First-principles data

B2 AlCo was studied in LAK, where its electronic density of states near the Fermi level (within about 0.2 eV) equals 0.379 states/eV per atom and its mean carrier speed at the Fermi energy equals 2.873 10⁵ m/s.

AlB2-type TiB₂ was studied in DFT-PBE, where its electronic density of states near the Fermi level (within about 0.2 eV) equals 0.130 states/eV per atom, its (ρλ)_avg over directions equals 23.49 10⁻¹⁶ Ω m², its in-plane ρλ product equals 21.45 10⁻¹⁶ Ω m² and its c-axis resistivity–mean free path product equals 28.97 10⁻¹⁶ Ω m².

AlWTiC (#186) was studied in DFT-PBE, where its electronic density of states near the Fermi level (within about 0.2 eV) equals 0.438 states/eV per atom.

Within DFT-PBEsol, MoVTaC₂ (#160) is found to have an electronic density of states near the Fermi level (within about 0.2 eV) of 0.625 states/eV per atom, a polycrystalline shear modulus in the Voigt-Reuss-Hill approximation of 146.3 GPa, a polycrystalline Young's modulus (Hill) of 374.9 GPa, an elastic stiffness constant C11 of 486.7 GPa, an elastic stiffness constant C12 of 132.7 GPa and an elastic stiffness constant C13 of 218.2 GPa.

NbHfGe₂ (#123) was studied in DFT-r2SCAN, where its electronic density of states near the Fermi level (within about 0.2 eV) equals 0.558 states/eV per atom, its mean carrier speed at the Fermi energy equals 4.488 10⁵ m/s, its polycrystalline shear modulus in the Voigt-Reuss-Hill approximation equals 61.30 GPa, its polycrystalline Young's modulus (Hill) equals 159.7 GPa, its elastic stiffness constant C11 equals 211.7 GPa and its elastic stiffness constant C12 equals 146.0 GPa.

Within WC, nickeline (NiAs) (P63/mmc) (at 8 GPa) is found to have an electronic density of states near the Fermi level (within about 0.2 eV) of 0.511 states/eV per atom and a mean carrier speed at the Fermi energy of 6.074 10⁵ m/s.

Within DFT-r2SCAN, delta′-NbN (P63/mmc) (+2% biaxial strain in the (0001) plane, other dimensions held) is found to have an electronic density of states near the Fermi level (within about 0.2 eV) of 0.194 states/eV per atom, a mean carrier speed at the Fermi energy of 4.512 10⁵ m/s, a direction-averaged Drude plasma frequency of 3.152 eV, a Drude plasma frequency for light polarized in the basal plane of 2.940 eV, a Drude plasma energy ħω_p along the c axis of 3.539 eV and a (ρλ)_avg over directions of 23.91 10⁻¹⁶ Ω m². Experiment gives NbN (Fm-3m) a plasma energy of 8.89 eV (film, Drude-Lorentz fit to a published dielectric function), a plasma energy of 9.15 eV (film, Drude-Lorentz fit to a published dielectric function) and a plasma energy of 10.6 eV (film, ellipsometry).

Within WC, RuO2 (P42/mnm) (at 3 GPa) is found to have an electronic density of states near the Fermi level (within about 0.2 eV) of 0.547 states/eV per atom.

diamond cubic Sn ((111) in-plane biaxial strain of +2.4%, no out-of-plane cell relaxation) was studied in DFT-PBE, where its electronic density of states near the Fermi level (within about 0.2 eV) equals 0.110 states/eV per atom, its strain energy Es equals 9.361 meV per atom and its half-trace of the in-plane stress tensor (compression negative) equals 1.860 GPa.

Lu3InC (Pm-3m) was studied in DFT-PBEsol, where its electronic density of states near the Fermi level (within about 0.2 eV) equals 0.140 states/eV per atom, its polycrystalline shear modulus in the Voigt-Reuss-Hill approximation equals 78.91 GPa, its polycrystalline Young's modulus (Hill) equals 185.1 GPa, its elastic stiffness constant C11 equals 210.8 GPa, its elastic stiffness constant C12 equals 35.85 GPa and its elastic stiffness constant C44 equals 73.67 GPa.

Within DFT-PBEsol, BaB₂H₂ (#164) is found to have an electronic density of states near the Fermi level (within about 0.2 eV) of 0.063 states/eV per atom.

LaSe (Fm-3m) (on the lattice of LaTe) was studied in LDA (VWN), where its electronic density of states near the Fermi level (within about 0.2 eV) equals 0.811 states/eV per atom and its mean carrier speed at the Fermi energy equals 5.226 10⁵ m/s.

L12 SnPt₃ (#221) ((001)-plane biaxial strain: -1%) was studied in DFT (LDA), where its electronic density of states near the Fermi level (within about 0.2 eV) equals 0.288 states/eV per atom and its mean carrier speed at the Fermi energy equals 3.212 10⁵ m/s.

MoP (P-6m2) (+0.8% uniaxial strain along [0001]) was studied in DFT-PBEsol, where its electronic density of states near the Fermi level (within about 0.2 eV) equals 0.379 states/eV per atom, its mean carrier speed at the Fermi energy equals 6.368 10⁵ m/s, its direction-averaged Drude plasma frequency equals 5.579 eV, its Drude plasma frequency for light polarized in the basal plane equals 5.262 eV, its Drude plasma energy ħω_p along the c axis equals 6.165 eV and its (ρλ)_avg over directions equals 11.01 10⁻¹⁶ Ω m².

Hf3WAl2C2 (P3m1) (on the lattice of Ti3WAl2C2) was studied in DFT-r2SCAN, where its electronic density of states near the Fermi level (within about 0.2 eV) equals 0.331 states/eV per atom.

Ti₃Co (#123) was studied in rSCAN, where its electronic density of states near the Fermi level (within about 0.2 eV) equals 0.961 states/eV per atom, its mean carrier speed at the Fermi energy equals 2.813 10⁵ m/s, its spin polarization near EF equals 3.94 % and its largest local magnetic moment (spin contribution) equals 1.095 μ_B.

PdSr₂Se₃ (#71) was studied in TPSS, where its electronic density of states near the Fermi level (within about 0.2 eV) equals 0.441 states/eV per atom.

Within r²SCAN+SOC, MoNbN₂ (#194) is found to have an electronic density of states near the Fermi level (within about 0.2 eV) of 0.275 states/eV per atom.

Within optB86b-vdW, NbTaTiC₃ (#107) is found to have an electronic density of states near the Fermi level (within about 0.2 eV) of 0.325 states/eV per atom.

Within DFT (LDA), A15 AuZr₃ is found to have an electronic density of states near the Fermi level (within about 0.2 eV) of 1.072 states/eV per atom.

Within LAK, RhV₃ (#223) is found to have an electronic density of states near the Fermi level (within about 0.2 eV) of 0.632 states/eV per atom.

B2 NiAl (Pm-3m) was studied in DFT-PBE, where its electronic density of states near the Fermi level (within about 0.2 eV) equals 0.420 states/eV per atom and its mean carrier speed at the Fermi energy equals 6.999 10⁵ m/s.

Within DFT-PBE, Mo₃TaN₄ (#187) is found to have an electronic density of states near the Fermi level (within about 0.2 eV) of 0.331 states/eV per atom.

Within DFT-PBEsol, MoCu (P4/mmm) (on the lattice of AuCu) is found to have an electronic density of states near the Fermi level (within about 0.2 eV) of 0.662 states/eV per atom, a mean carrier speed at the Fermi energy of 5.416 10⁵ m/s, a direction-averaged Drude plasma frequency of 6.362 eV, a Drude plasma frequency for light polarized in the basal plane of 7.035 eV, a Drude plasma energy ħω_p along the c axis of 4.740 eV and a (ρλ)_avg over directions of 7.352 10⁻¹⁶ Ω m².

Within PW91, TiAlC₂ (#166) is found to have an electronic density of states near the Fermi level (within about 0.2 eV) of 0.446 states/eV per atom and a mean carrier speed at the Fermi energy of 4.624 10⁵ m/s.

Within GFN1-xTB (tight binding), WSi₃C₄ (#156) is found to have an electronic density of states near the Fermi level (within about 0.2 eV) of 0.248 states/eV per atom.

Mo₃Ti (#123) was studied in DFT (LDA), where its electronic density of states near the Fermi level (within about 0.2 eV) equals 0.655 states/eV per atom and its mean carrier speed at the Fermi energy equals 6.171 10⁵ m/s.

Na (#12) was studied in DFT-PBEsol, where its electronic density of states near the Fermi level (within about 0.2 eV) equals 0.472 states/eV per atom, its mean carrier speed at the Fermi energy equals 10.02 10⁵ m/s, its direction-averaged Drude plasma frequency equals 6.026 eV, its (ρλ)_avg over directions equals 13.98 10⁻¹⁶ Ω m² and its ΔE vs. BCC equals -2.57 meV per atom. Experimentally, Na (Im-3m) has a plasma energy of 5.91 eV (from optical plasma edge, core polarisation neglected).

Within DFT-PBEsol, Al₂YSi₂ (#164) is found to have an electronic density of states near the Fermi level (within about 0.2 eV) of 0.327 states/eV per atom.

Within DFT-PBE, Ag (#229) is found to have an electronic density of states near the Fermi level (within about 0.2 eV) of 0.284 states/eV per atom, a mean carrier speed at the Fermi energy of 13.87 10⁵ m/s and an energy relative to fcc of 30.88 meV per atom.

Within RPBE, α-Ta₂C is found to have an electronic density of states near the Fermi level (within about 0.2 eV) of 0.242 states/eV per atom and a mean carrier speed at the Fermi energy of 4.261 10⁵ m/s.

Within LDA (VWN), Al₃NiCu (#156) (in the PtNiAl₃ lattice) is found to have an electronic density of states near the Fermi level (within about 0.2 eV) of 0.204 states/eV per atom.